schreibersite (Fe3P) by optB86b-vdW -> Fe spin moment 2.15 μB [experimental value: ordered moment 1.25 μB (for Fe, neutron diffraction)]
xenotime TmPO4 by r²SCAN+rVV10 -> highest Γ phonon frequency (with NAC) 1200 cm^-1
Zr5Pb3 (space group P6_3/mcm) by MACE-MPA-0 (a learned potential that was trained on PBE), at its own relaxed structure and not DFT's -> cell volume per atom 24 Å^3/atom [experimental value: volume 23.04 Å³/atom (diffraction)]
Ba3Zr2S7 (space group P42/mnm) by r²SCAN-L -> a-axis lattice constant 7.115 Å, cell length c 25.353 Å [experimental value: a = 7.071, c = 25.418 Å (n=2 Ruddlesden-Popper, tetragonal, single crystal, 100 K, single-crystal X-ray diffraction)]
δ-AlO(OH) (space group Pmn2_1) by r2SCAN -> a-axis lattice constant 2.832 Å, b 4.226 Å, cell length c 4.715 Å [experimental value: a = 2.832, b = 4.224, c = 4.713 Å (diffraction, on the paper's own axes)]
Heusler Pd2TiSn (space group Fm-3m) by r²SCAN, corrected for spin-orbit coupling -> E_f -0.6 eV atom⁻¹
K3Ta2AsSe11 (space group Cc) by B3LYP (remark: it relaxed far from the starting structure) -> computed band-gap energy 2.5 eV
spinel CdIn2O4 (space group Fd-3m) by r2SCAN -> cell volume per atom 14 Å^3/atom [experimental value: volume 13.75 Å³/atom (diffraction)]
olivine-type Cd2GeO4 (space group Pnma), on the r2SCAN structure by QSGW -> computed minimum direct band gap 4.71 eV
ilmenite NiTiO3 (space group R-3) by rVV10 -> cell volume per atom 10 Å^3/atom [experimental value: volume 10.08 Å³/atom (diffraction)]
CaFe4Sb12 (space group Im-3) by vdW-DF3-opt2 -> longitudinal sound velocity 4.52 km s⁻¹, transverse sound velocity 2.58 km s⁻¹, T_Debye 299 K
chalcopyrite ZnSnP2 by vdW-DF2 -> computed minimum direct band gap 0.11 eV [experimental value: band gap 1.69 eV (295 K, band-to-band photoluminescence)]
CoS2 (space group Pa-3) by MACE-MPA-0 (a learned potential that was trained on PBE), at its own relaxed structure and not DFT's -> E_f -0.3 eV atom⁻¹ [experimental value: formation enthalpy -142 kJ/mol]
β-Ga2O3 (space group C2/m) by r2SCAN -> polycrystalline shear modulus G 79.6 GPa, isotropic Young's modulus 208 GPa, polycrystalline Poisson's ratio ν 0.309, C11 245 GPa, C12 126 GPa, C13 138 GPa [experimental value: shear modulus 79.9 GPa (single crystal, resonant ultrasound spectroscopy), Young's modulus 228 GPa (β, Voigt average from measured single-crystal stiffnesses), Poisson's ratio 0.295 (β, 298 K, Voigt average of measured single-crystal stiffnesses)]
BaZnF4 (space group Cmc2_1) by r²SCAN0 -> C33 89.7 GPa, C44 22.0 GPa, C66 30.9 GPa
GdRh2 (space group Fd-3m) by LAK -> Gd spin moment 7.16 μB
EuZnGeS4 (space group Fddd) by r²SCAN+rVV10 -> a-axis lattice constant 12.128 Å, b 20.267 Å, cell length c 20.318 Å [experimental value: a = 12.234, b = 20.398, c = 20.682 Å (296 K, diffraction, on the paper's own axes)]
Sc2Al (space group P63/mmc) by r2SCAN -> Sc spin moment 0.32 μB
α-Sb5O7I, structure from r2SCAN with the rVV10 vdW correction by B3LYP -> computed band-gap energy 4.0 eV [experimental value: optical gap 3.3 eV (2MC, single crystal, 298 K, optical absorption edge)]
Nb4AlC3 MAX phase by r2SCAN -> cohesive energy E_coh 7.17 eV atom⁻¹
bunsenite (NiO) by optB86b-vdW -> cell volume per atom 9 Å^3/atom [experimental value: volume 9.08 Å³/atom (diffraction)]
rhombohedral BiFeO3 by r²SCANh -> bulk modulus B 107 GPa [experimental value: bulk modulus 100 GPa (powder, synchrotron XRD in a diamond anvil cell at room temperature)]
L12 FeNi3 (space group Pm-3m) by rev-vdW-DF2 -> polycrystalline shear modulus G 99.7 GPa, isotropic Young's modulus 258 GPa, polycrystalline Poisson's ratio ν 0.292, C11 292 GPa, C12 164 GPa, C13 164 GPa [experimental value: C11 250.8 GPa (rectangular parallelepiped resonance), C12 153.8 GPa (rectangular parallelepiped resonance)]
rock-salt SrSe by BLYP -> highest Γ phonon frequency (with NAC) 188 cm^-1, zone-center LO phonon frequency 188 cm^-1 [experimental value: zone-centre LO phonon 201 cm⁻¹]